First-principles data

At the HSE level, InYTe₂ [R3̄m, #166] shows a calculated least direct gap of 1.44 eV, a density of 5.57 g/cm³ and an energy above competing phases of 16 meV/atom.
At the HSE level, ZrCaN₂ [R3̄m, #166] shows a calculated least direct gap of 2.13 eV, a calculated band gap with spin-orbit coupling of 1.38 eV, a density of 5.02 g/cm³ and an energy above competing phases of -152 meV/atom.
According to r2SCANh, BaZnC₂O₆ [R3̄, #148] has a calculated least direct gap of 5.58 eV, a density of 4.34 g/cm³ and an energy above competing phases of 25 meV/atom.
At the HSE level, 15R-ZnS [R3m] shows a calculated least direct gap of 3.43 eV. In experiments on ZnS (zincblende, F-43m), the band gap is 3.68 eV (300 K).
According to HSE, NbCsOBr₄ [C2, #5] has a calculated least direct gap of 3.16 eV, a density of 3.76 g/cm³ and an energy above competing phases of 10 meV/atom.
According to HSE, GdSeF [P4/nmm] has a calculated least direct gap of 1.82 eV.
According to HSE, Hf2ZrN4 [C2/m] has a calculated least direct gap of 1.86 eV.
At the HSEsol level, Cu₂SiTe₃ [Cc, #9] shows a calculated least direct gap of 1.10 eV, a calculated band gap with spin-orbit coupling of 0.77 eV, a density of 5.87 g/cm³ and an energy above competing phases of -5 meV/atom. In experiments on Cu2SiTe3 (cubic or tetragonal), the density is 5.47 g/cm³ (300 K).
According to HSE06+D3, ruarsite (RuAsS) [P2₁/c, #14] has a calculated least direct gap of 2.08 eV, a calculated band gap with spin-orbit coupling of 1.60 eV, a density of 7.48 g/cm³ and an energy above competing phases of 24 meV/atom. Measurements on it find an optical gap of 1.2 eV (arsenopyrite type, 298 K, approximate, diffuse reflectance) and a density of 7.08 g/cm³ (ruarsite).
According to HSE, cesium tellurite [P321, #150] has a calculated least direct gap of 4.91 eV, a calculated band gap with spin-orbit coupling of 4.76 eV, a density of 4.48 g/cm³ and an energy above competing phases of -106 meV/atom.
According to HSE, ZnNd₂BaS₅ [I4/mcm, #140] (remark: 4f levels left out) has a calculated least direct gap of 2.07 eV.
According to HSE, Al₄Mg₂Si₅O₁₈ [Cccm, #66] has a calculated least direct gap of 6.72 eV.
According to HSE, Ga₃K₂ [I4/mmm, #139] has a calculated least direct gap of 0.88 eV.
At the HSE level, keatite (silicon dioxide) shows a calculated least direct gap of 7.66 eV. Experimentally, SiO2 (P42/mnm) has an optical gap of 8.75 eV (single crystal, 290 K, optical absorption threshold).
According to r²SCAN, Zn2SiSe4 [I-4] has a calculated least direct gap of 2.28 eV.
At the HSE level, ZnSrOSe [P6₃mc, #186] shows a calculated least direct gap of 3.26 eV.
At the r²SCAN level, DyNbO4 [I41/amd] (remark: 4f levels left out) shows a calculated least direct gap of 4.61 eV. In the lab, DyNbO4 (monoclinic fergusonite, C2/c) shows a band gap of 4.93 eV (powder, UV-vis diffuse reflectance).
At the HSE level, aluminium tantalate [Pbcn, #60] shows a calculated least direct gap of 5.07 eV, a calculated band gap with spin-orbit coupling of 5.01 eV, a density of 7.55 g/cm³ and an energy above competing phases of 13 meV/atom. In the lab, AlTaO4 (Pbcn) shows a density of 7.47 g/cm³ (alumotantite).
According to HSE, ordered ZnTe₀.₂₅S₀.₇₅ [R3m, #160] has a calculated least direct gap of 1.14 eV, a density of 4.56 g/cm³ and an energy above competing phases of 61 meV/atom.
According to r²SCAN, zinc-blende cadmium selenide [F4̄3m, #216] has a calculated least direct gap of 1.04 eV. Experimentally, CdSe (F-43m) has a band gap of 1.7 eV (zincblende, 300 K).
According to r2SCAN+rVV10, ZnCdMg₂S₄ [I4̄2m, #121] has a calculated least direct gap of 2.90 eV.
At the HSE level, SrSi₄O₉ [P321, #150] shows a calculated least direct gap of 6.63 eV, a calculated band gap with spin-orbit coupling of 6.63 eV, a density of 3.62 g/cm³ and an energy above competing phases of 70 meV/atom.
At the r2SCANh level, ordered Mg₀.₅Zn₀.₅S [Pna2₁, #33] shows a calculated least direct gap of 4.11 eV, a density of 3.02 g/cm³ and an energy above competing phases of 22 meV/atom.
According to HSE, Ba2InTaO6 [Fm-3m] has a calculated least direct gap of 5.97 eV, a density of 7.77 g/cm³ and an energy above competing phases of -65 meV/atom.
According to r²SCAN, sodium metasilicate [Cmc2₁, #36] has a calculated least direct gap of 4.93 eV.
According to HSE, Cu2MgSiSe2S2 [C2] has a calculated least direct gap of 2.48 eV, a density of 4.07 g/cm³ and an energy above competing phases of 8 meV/atom.
At the HSE level, Ca₃SbN [Pm3̄m, #221] shows a calculated least direct gap of 1.10 eV, a calculated band gap with spin-orbit coupling of 0.97 eV, a density of 3.73 g/cm³ and an energy above competing phases of -144 meV/atom.
At the HSE level, NaY(SeO3)2 [Pna21] shows a calculated least direct gap of 5.67 eV.
At the HSE level, BiLa₃O₆ [Ia3̄, #206] shows a calculated least direct gap of 3.65 eV.
According to HSE, SnCu₂Se₂S [Cc, #9] has a calculated least direct gap of 0.36 eV.
According to HSE, MnCa₂S₃ [Pnma, #62] has a calculated least direct gap of 2.99 eV.
At the HSE level, Al₂ZnGeN₄ [Pmn2₁, #31] shows a calculated least direct gap of 4.44 eV, a density of 4.74 g/cm³ and an energy above competing phases of -2 meV/atom.